DFT results

TiGaO3 (space group C2, monoclinic) was studied in r²SCAN+U, where its largest atomic magnetic moment equals 0.66 μB, its Js equals 0.00 T and its energy advantage of parallel spin alignment over the best alternative arrangement equals -17 meV per magnetic atom.
Within r2SCAN meta-GGA, IrFeMn (space group Cmcm, orthorhombic) is found to have a largest atomic magnetic moment of 3.59 μB, a Js of 0.00 T, a magnitude of the spin polarisation of the Fermi-level density of states of 0.00 % and an energy advantage of parallel spin alignment over the best alternative arrangement of -242 meV per magnetic atom.
Within r2SCAN meta-GGA, MoLi2Te3 (space group Cm, monoclinic) (remark: the magnetic order is undecided) is found to have a largest atomic magnetic moment of 1.28 μB, a Js of 0.02 T, a magnitude of the spin polarisation of the Fermi-level density of states of 31 % and an energy advantage of parallel spin alignment over the best alternative arrangement of -47 meV per magnetic atom.
Within r2SCAN meta-GGA, Ir2Ag2O5 (space group C2/m, monoclinic) is found to have a largest atomic magnetic moment of 0.42 μB, a Js of 0.00 T and an energy advantage of parallel spin alignment over the best alternative arrangement of -6 meV per magnetic atom.
Within r2SCAN meta-GGA, Mo2Nb2Ba3O12 (space group I41/amd, tetragonal) is found to have a largest atomic magnetic moment of 0.73 μB, a Js of 0.00 T and an energy advantage of parallel spin alignment over the best alternative arrangement of -81.1 meV per magnetic atom.
Within r²SCAN+U, PtNi2CuO5 (space group P2/m, monoclinic) is found to have a largest atomic magnetic moment of 1.68 μB, a Js of 0.00 T and an energy advantage of parallel spin alignment over the best alternative arrangement of -37 meV per magnetic atom.
Cu4La4O9 (space group Pmm2, orthorhombic) was studied in r²SCAN+U, where its largest atomic magnetic moment equals 0.63 μB, its Js equals 0.00 T and its energy advantage of parallel spin alignment over the best alternative arrangement equals -33.8 meV per magnetic atom.
Within r²SCAN+U, trivanadium pentoxide (space group C2/c, monoclinic) (remark: the magnetic order is undecided) is found to have a largest atomic magnetic moment of 1.57 μB, a Js of 0.60 T and an energy advantage of parallel spin alignment over the best alternative arrangement of 1 meV per magnetic atom. When V3O5 (P2/c) is measured, the ordered moment is 0.67 μB (for V, 1.5 K, neutron powder diffraction).
Zn5Fe3Ti4 (space group P-6m2, hexagonal) was studied in r2SCAN meta-GGA, where its largest atomic magnetic moment equals 2.50 μB, its Js equals 0.14 T and its magnitude of the spin polarisation of the Fermi-level density of states equals 19 %.
Mn3S4 (space group P-1, triclinic) was studied in r²SCAN+rVV10, where its largest atomic magnetic moment equals 4.16 μB, its Js equals 0.00 T, its magnitude of the spin polarisation of the Fermi-level density of states equals 0.00 % and its energy advantage of parallel spin alignment over the best alternative arrangement equals -97 meV per magnetic atom.
CrMo3 (space group P4/nmm, tetragonal) was studied in r2SCAN meta-GGA, where its largest atomic magnetic moment equals 2.31 μB, its Js equals 0.00 T, its magnitude of the spin polarisation of the Fermi-level density of states equals 0.00 % and its energy advantage of parallel spin alignment over the best alternative arrangement equals -205 meV per magnetic atom.
Within r2SCAN meta-GGA, CuHgFeS3 (space group C2) is found to have a largest atomic magnetic moment of 3.45 μB, a Js of 0.00 T and an energy advantage of parallel spin alignment over the best alternative arrangement of -220 meV per magnetic atom.
Mn4Cr2GeSiC2 (space group Amm2, orthorhombic) was studied in r2SCAN meta-GGA, where its largest atomic magnetic moment equals 3.01 μB, its Js equals 0.39 T, its magnitude of the spin polarisation of the Fermi-level density of states equals 14 % and its energy advantage of parallel spin alignment over the best alternative arrangement equals -9 meV per magnetic atom.
Within r²SCAN+U, NiZn2Mg2O5 (space group R-3m, rhombohedral) (remark: the magnetic order is undecided) is found to have a largest atomic magnetic moment of 1.69 μB, a Js of 0.00 T and an energy advantage of parallel spin alignment over the best alternative arrangement of 0.0 meV per magnetic atom.
Within r²SCAN+rVV10, CaCrSb (space group P4/nmm) is found to have a largest atomic magnetic moment of 3.83 μB, a Js of 0.00 T and an energy advantage of parallel spin alignment over the best alternative arrangement of -426 meV per magnetic atom.
Co3MnSc2 (space group P63/mmc, hexagonal) was studied in r²SCAN+rVV10, where its largest atomic magnetic moment equals 3.11 μB, its Js equals 0.87 T, its magnitude of the spin polarisation of the Fermi-level density of states equals 40 % and its energy advantage of parallel spin alignment over the best alternative arrangement equals 40 meV per magnetic atom.
Within r2SCAN meta-GGA, CoCe2Se4 (space group P21, monoclinic) is found to have a largest atomic magnetic moment of 2.11 μB and a Js of 0.00 T.
Within HSE06+D3, TiNdTe3 (space group Pnma, orthorhombic) (remark: 4f moments left out; the magnetic order is undecided) is found to have a largest atomic magnetic moment of 0.87 μB, a Js of 0.10 T and an energy advantage of parallel spin alignment over the best alternative arrangement of 5 meV per magnetic atom.
CuCoIn2Se5 (space group P1) was studied in r²SCAN+rVV10 (remark: the magnetic order is undecided), where its largest atomic magnetic moment equals 2.01 μB, its Js equals 0.02 T, its magnitude of the spin polarisation of the Fermi-level density of states equals 12 % and its energy advantage of parallel spin alignment over the best alternative arrangement equals -3 meV per magnetic atom.
Within r2SCAN meta-GGA, RuSr4O6 (space group R-3c, rhombohedral) is found to have a largest atomic magnetic moment of 1.17 μB, a Js of 0.00 T and an energy advantage of parallel spin alignment over the best alternative arrangement of -7 meV per magnetic atom.
Within r2SCAN meta-GGA, NiVSb (space group P63/mmc, hexagonal) is found to have a largest atomic magnetic moment of 2.14 μB, a Js of 0.00 T, a magnitude of the spin polarisation of the Fermi-level density of states of 0.00 % and an energy advantage of parallel spin alignment over the best alternative arrangement of -161 meV per magnetic atom.
Within r2SCAN meta-GGA, OsYO4 (space group P21/c, monoclinic) is found to have a largest atomic magnetic moment of 1.14 μB, a Js of 0.00 T and an energy advantage of parallel spin alignment over the best alternative arrangement of -267 meV per magnetic atom.
Within r2SCAN meta-GGA, Pd2CoLi (space group P-6m2, hexagonal) is found to have a largest atomic magnetic moment of 2.13 μB, a Js of 0.49 T and a magnitude of the spin polarisation of the Fermi-level density of states of 55 %.
Within r²SCAN+U, TiFeB2O6 (space group C2/c, monoclinic) is found to have a largest atomic magnetic moment of 3.93 μB, a Js of 0.00 T and an energy advantage of parallel spin alignment over the best alternative arrangement of -27 meV per magnetic atom.